Simulation summary

formula  symmetry  case  theory  V/N [Å³/atom]  experiment
lanthanum yttrium oxide  P3m1, trigonal  -  PET-OMat-S (machine-learned potential)  15.2  -
BaCaNb₂O₆  P4mm, tetragonal  -  vdW-DF-cx  13.3  -
Al₂O₆ScY  I-42m, tetragonal  -  PBE  10.0  -
MoS₆W  P4/mmm, tetragonal  -  PET-MAD-S 1.6 (machine-learned potential)  25.3  -
CrO₆Sr₂W  Fm-3m, cubic  -  PET-OMat-S (machine-learned potential)  12.8  -
AlInN₄Y₂  P3m1, trigonal  (0001) biaxial strain, ε = +0.5%  PBEsol  15.4  -
iron diantimonide  Pnnm, orthorhombic  -  PBEsol  19.3  volume 20.94 Å³/atom (diffraction)
LaAlO3  I4/mcm  -  SevenNet-l3i5 (machine-learned potential)  11.1  LaAlO3 (Pm-3m): volume 11.08 Å³/atom (diffraction)
GeO₆TiZr  P3m1, trigonal  -  PBE  10.1  -
TiWO5  I4mm  -  LDA  17.0  -
As₂Te₃Y₄  P-6m2, hexagonal  -  PET-MAD-S 1.6+D3(BJ) (machine-learned potential)  31.8  -
GeS₄Sb₂  I-4m2, tetragonal  -  SevenNet-0 (machine-learned potential)  24.0  -